DFT results

1. half-Heusler MgCuBi (F-43m), neutral Bi vacancy, 24-atom cell, from the pure elements: PBE+D3 ΔEf 2.50 eV
2. aluminum, neutral V(Al), 36-atom supercell, referenced to the pure elements: r2SCAN (remark: doubtful) ΔEf 0.66 eV; vs expt.: Al (Fm-3m): vacancy formation energy 0.65 eV (mono-vacancy, from two-vacancy-type analysis of diffusion and concentration data)
3. ordered Mg0.5Cd0.5Ga2O4 (F-43m): GFN1-xTB (tight binding) bulk elastic modulus 92 GPa
4. zinc telluride, (10-10)-cut slab, about 11 Å thick, with sulfur in place of the outermost tellurium: PBEsol CBM depth below vacuum 4.05 eV
5. Mg4P2Se (P4/mmm): LDA unit-cell edge length a 5.281 angstrom, c-axis length 5.187 angstrom
6. HfN (P63/mmc), (10-10) surface, 13.6 Å film: LDA (VWN) density of states within about 0.2 eV of the Fermi energy 0.342 states/eV per atom
7. YPtCd (I4mm), neutral Pt-on-Cd antisite, 27-atom cell: PBEsol mean outward relaxation of the nearest neighbours around the defect 0.009 angstrom, greatest distance moved by any host atom 0.340 angstrom
8. CeCu2SiGe(100) surface (I4mm), thickness t = 4.1 Å: PBE average nearest-neighbor distance ⟨dNN⟩ 2.504 angstrom, shortest interatomic distance 2.345 angstrom
9. MgZn2CdO4 (Pm): PBEsol conduction-band effective mass 0.16 m_e
10. ZrTi5N6 (C2/m): PET-OMat-S (machine-learned potential) bulk elastic modulus 258 GPa
11. La2NiSi3 (P-6m2): PBE density of states within about 0.2 eV of the Fermi energy 0.730 states/eV per atom
12. Sb2Se2Te (R3m), two-dimensional (2D) nanosheet, 3-layer-thick film: PBE+D3(BJ) (remark: doubtful) ionisation energy 4.32 eV
13. Ba3SrTa2O9 (P-3m1): PBE calculated electronic band gap 3.41 eV
14. orthorhombic lanthanum scandate (Pnma), Ti(Sc), 12.5% Ti-doped: PBE+U calculated widest DOS gap near the Fermi level EF 2.271 eV, calculated HOMO-LUMO gap 1.631 eV; vs expt.: undoped LaScO3 (Pnma): band gap 6.0 eV (onset of optical conductivity)
15. Ba2LaNbO6(010) surface (C2/m), thickness t = 9.2 Å: SevenNet-l3i5 (machine-learned potential) surface energy γ 0.99 J/m2
16. VO2, (100) film, about 9 Å thick, with Se for the outermost O: PBE magnetization M 0.36 μB per atom